DFT results

| Compound | Symmetry | Case | Functional | Result | experiment |
|---|---|---|---|---|---|
| Hf2B3Cl | P-3m1 | - | r2SCAN+rVV10 | solar absorptivity of a planar surface 51 %; −Re(ε)/Im(ε) at a wavelength of 633 nm 0.00; reflectivity at 633 nm 50 %; polarised reflectance contrast ΔR at 633 nm 3 points | - |
| alpha-LiAlSi2O6 | - | - | HSE06 hybrid DFT | computed E_g^dir 7.65 eV | - |
| Rb2ScAlAs4 | P42/m | - | r2SCAN+rVV10 | heat of formation -0.7 eV atom⁻¹ | - |
| In(TeO3)F | P21/c | - | r2SCAN+rVV10 | net spin moment 0.0 μB/atom | - |
| HfNiBi | P63mc | - | r2SCAN meta-GGA | ρ 12.68 g/cm³; cohesive energy per atom 4.61 eV atom⁻¹; D(E_F) 0.30 per eV per atom | - |
| RuIrInSn3 | Pmm2 | - | r2SCAN meta-GGA | ρ 9.94 g/cm³; cohesive energy per atom 4.42 eV atom⁻¹; D(E_F) 0.657 per eV per atom | - |
| cubic perovskite SrTaO3 | Pm-3m | - | r2SCAN meta-GGA | ρ 8.02 g/cm³; energy relative to competing phases 74 meV atom⁻¹; cohesive energy per atom 6.78 eV atom⁻¹; D(E_F) 0.22 per eV per atom | - |
| BaCuGe | P-6m2 | - | r2SCAN meta-GGA | ρ 5.83 g/cm³; energy relative to competing phases 67 meV atom⁻¹; cohesive energy per atom 3.68 eV atom⁻¹; D(E_F) 0.70 per eV per atom | - |
| defect chalcopyrite cadmium gallium selenide | - | - | r2SCAN+rVV10 | ρ 5.28 g/cm³; energy relative to competing phases -18 meV atom⁻¹; cohesive energy per atom 3.33 eV atom⁻¹ | density = 5.32 g/cm³ (defect chalcopyrite) |
| LuPd2Au | P4/mmm | - | DFT (PBEsol) | computed bandgap 0.0 eV | - |
| Cd3Si6P8 | P4332 | - | r2SCAN+rVV10 | total (electronic + ionic) dielectric constant 14 | - |
| Zr3C2N | P-3m1 | - | r2SCAN meta-GGA | net spin moment 0.0 μB/atom | - |
| Li2CuSb | F-43m | - | r2SCAN meta-GGA | mean atomic volume 16 Å³ per atom | - |
| Sb2Se2S | R-3m | - | r2SCAN meta-GGA | total (electronic + ionic) dielectric constant 120 | - |
| SrAg2As2 | I4/mmm | - | r2SCAN+rVV10 | heat of formation -0.5 eV atom⁻¹ | - |
| K34Cd5SiO24 | P31m | - | r2SCAN with independent particles and HSE06's gap, at long wavelengths | Δn(ω→0) in the IPA 0.006; n(0) (IPA) 1.73 | - |
| ThP2 | Pnma | - | r2SCAN+rVV10 | majority-minus-minority spin polarisation of the current 0.0 %; v_F (rms) 3.04 10⁵ m/s; smallest principal plasma frequency 0.74 eV; ρλ product 144.5 10⁻¹⁶ Ω m²; best-axis ρλ product 104.2 10⁻¹⁶ Ω m²; ρλ along the worst axis 246.7 10⁻¹⁶ Ω m² | - |
| Rb2AgNbS4 | Fddd | - | r2SCAN+rVV10 | heat of formation -1.2 eV atom⁻¹ | - |
| Rb4Zr3Se14 | C2/c | - | r2SCAN+rVV10 | mean atomic volume 30 Å³ per atom | volume = 29.84 Å³/atom (153 K, diffraction) |
| Ag2ZrCl6 | P-31m | - | r2SCAN+rVV10 | net spin moment 0.0 μB/atom | - |
| antiperovskite La3InO | Pm-3m | - | r2SCAN meta-GGA | mean atomic volume 26 Å³ per atom | - |
| scandium(III) oxide (Sc2O3) | R-3c | temperature: 300 | Boltzmann equation in PET-MAD, on a structure that the potential relaxed and DFT didn't | MLIP-BTE fraction of phonon thermal conductivity arising from intermode tunneling at 300 K 4 %; fraction of the scattering of heat-carrying phonons arising from four-phonon (4ph) processes at 300 K in a Boltzmann transport calculation with a machine learning interatomic potential (MLIP) 4 %; phonon mean free path at 50% cumulative lattice thermal conductivity at 300 K (BTE, machine-learning potential) 44.2 nm | - |
| cobalt(III) oxyhydroxide (CoO(OH)) | R3m | - | r2SCAN meta-GGA | ρ 4.97 g/cm³; cohesive energy per atom 4.43 eV atom⁻¹ | CoO(OH) (R-3m): density = 4.72 g/cm³ |
| NaLiWO4 | Cmcm | - | r2SCAN meta-GGA | high-frequency dielectric constant 2.76; frequency of the lowest-lying optical mode -146 cm⁻¹; highest Γ-point phonon frequency including LO–TO splitting 977 cm⁻¹ | - |